Computed values

Formula  Symmetry  System  Functional  Calculated band gap [eV]  experiment
WVN2  P4/mmm  at 2.5 GPa  r2SCAN  0.0  -
Mg2TiGeO6  R3  (10-10) biaxial strain, ε = -1.6%  PBE+U  3.6  -
ordered Cd0.25Hg0.25Zn0.5S  P3m1  (0001) plane strained biaxially by +3%, remaining dimensions unchanged  PBEsol+D3(BJ)  0.8  -
PbCdSSe  R3m  -  PBE0  1.7  -
ordered CdS0.2Se0.8  R3m  at the lattice parameters of Hg5SSe4  PBEsol  0.4  -
SrZrO3  Imma  +3.6% shear deformation between [010] and [001]  PBE  3.6  -
TiPd4AlI2  Imm2  -  PBE+D3(BJ)  0.0  -
Mg14ZnGa  Amm2  -  revTPSS  0.0  -
Mo  -  +2.4% strain along the [111] axis, no transverse cell relaxation  PBE  0.0  unstrained Mo (Im-3m): band gap = 0 eV (a metal, no gap)
trigonal SbI3  -  (0001) biaxial strain, ε = +0.5%  HSE06@PBE  2.6  unstrained SbI3 (R-3): band gap = 2.2 eV
MgBe2P2  P-3m1  -2.4% uniaxial strain along [11-20]  LDA  0.3  -
HfW2  Fd-3m  at the lattice parameters of HfV2  LDA  0.0  -
anatase (TiO2)  -  (001) plane strained biaxially by +3%, remaining dimensions unchanged  HSE06  3.5  unstrained TiO2 (anatase, I41/amd): band gap = 3.2 eV
hexagonal MoSi2  -  (0001) biaxial strain, ε = +3%  HSEsol  0.6  -
PtNi3Ge2Si2  Pm  +1% uniaxial strain along [010]  PBEsol  0.0  -
ordered InTe0.25Se0.5S0.25  P3m1  P3m1 atomic arrangement with 12% mixed pairs  PBE+D3  0.2  -
K2Bi4S7  C2/c  -  HSE06@PBE  2.1  -
ordered Ge0.25Si0.75O2  Cmmm  (001) biaxial strain, ε = +1.6%  HSE06  5.8  -
Sc3AlN4  Cmmm  +2% uniaxial strain along [001], other dimensions held  HSE06  1.2  -
Si2GeO6  C222  -  mBJ  7.4  -
double perovskite Ba2ScNbO6  -  -  PBE  2.7  -
HgInGaTe4  I-4  (001) biaxial strain, ε = +2.25%  LDA  0.4  -
ordered Hf0.5Ti0.5Si0.5Ge0.5O4  Imm2  -  PBEsol  1.4  -
FePtB  Fmmm  -  PBE  0.0  -
cubic SrHfO3  -  -  AM05  3.7  band gap = 6.1 eV (cubic perovskite)
Cs2LiInCl6  R-3m  -  HSE06  4.9  -
ScB3N4  Imm2  external pressure of 3 GPa  rVV10  1.8  -
CaSnO3  R3m  at 4 GPa  HSE06@PBE  4.0  CaSnO3 (perovskite, Pnma) at ambient pressure: optical gap = 4.44 eV
Pb2TiRuO6  Pmm2  +1.6% biaxial strain in the (001) plane, other dimensions held  vdW-DF-cx  0.0  -
Rh2O3(II)-type In2O3  -  -3.6% strain applied along the [001] axis  HSE06@PBE  2.4  unstrained In2O3 (Ia-3): band gap = 2.6 eV
ordered In0.5Ga0.5N  P-4m2  (001) biaxial strain, ε = -0.5%  GW (G0W0@PBE)  0.9  In0.5Ga0.5N (alloy, wurtzite, P63mc): band gap = 1.75 eV (film, 295 K, optical absorption)
BiSc3O6  R3  -  r²SCANh  4.1  -